First-principles data

Formula; Space group; System; experiment; Theory; Remark; Result
MgHf2Nb; Pmm2; -; -; r2SCAN; -; E_f 0.2 eV atom⁻¹
ordered CoGe0.25Si0.75; R3; -; -; PBEsol; doubtful: it includes the strain energy of another functional's geometry; E_f -0.6 eV atom⁻¹
HfZr3Cr2N6 (hafnium zirconium chromium nitride); P-3m1; -; -; WC; -; net magnetic moment μ 0.4 μB/atom
tetragonal CsO2; I4/mmm; at 1.5 GPa; CsO2 (I4/mmm) at ambient pressure: volume 24.55 Å³/atom (diffraction); PBE; -; cell volume per atom 23 Å^3/atom
Hg3Se2Te; P63mc; -; -; PBEsol; -; E_f -0.2 eV atom⁻¹
TiO2; P42/nmc; -; TiO2 (P42/mnm): volume 10.41 Å³/atom (diffraction); r2SCAN; -; cell volume per atom 10 Å^3/atom
NiCo2Si3; P4/mmm; -; -; r2SCAN; doubtful: it includes the strain energy of another functional's geometry; E_f -0.3 eV atom⁻¹
GaAlAsSb; P3m1; -; -; PBE; -; cell volume per atom 27 Å^3/atom
titanium orthosilicate; P2; -; -; rigid-ion Morse (force field); -; lowest zone-centre optic mode frequency (negative when imaginary) 32.10 cm^-1
Cd5Pb3Te8 (cadmium lead telluride); Cm; -; -; PBE+D3; -; computed smallest valence-to-conduction band gap at the same k-point 1.062 eV
CdNiFe4O8 (cadmium nickel iron oxide); R3m; -; -; r2SCAN; -; maximum site-projected spin moment 4.100 μB
In2GaAlN4; P3m1; -; -; PBEsol; -; computed smallest valence-to-conduction band gap at the same k-point 0.608 eV
Mn3SnN; R-3m; -; -; LAK; -; computed band-gap energy 0.0 eV
GaAl2As3 (gallium aluminum arsenide); P3m1; -; -; PBEsol; -; "polycrystalline shear wave velocity 3.101 km s⁻¹; elastic Debye temperature θD 361.6 K"
WPI; -; 2D slab; -; HSE06; -; computed band-gap energy 0.0 eV
ordered W0.25Mo0.75Ru3; Pmm2; uniaxial strain ∥ [001]: -1%; -; PBEsol; -; "lattice parameter a 4.322 Å; b 5.459 Å; unit-cell parameter c 9.320 Å; D_calc 12.72 g/cc; average nearest-neighbor distance ⟨dNN⟩ 2.666 Å; shortest W–X distance (X in the first shell) 2.673 Å"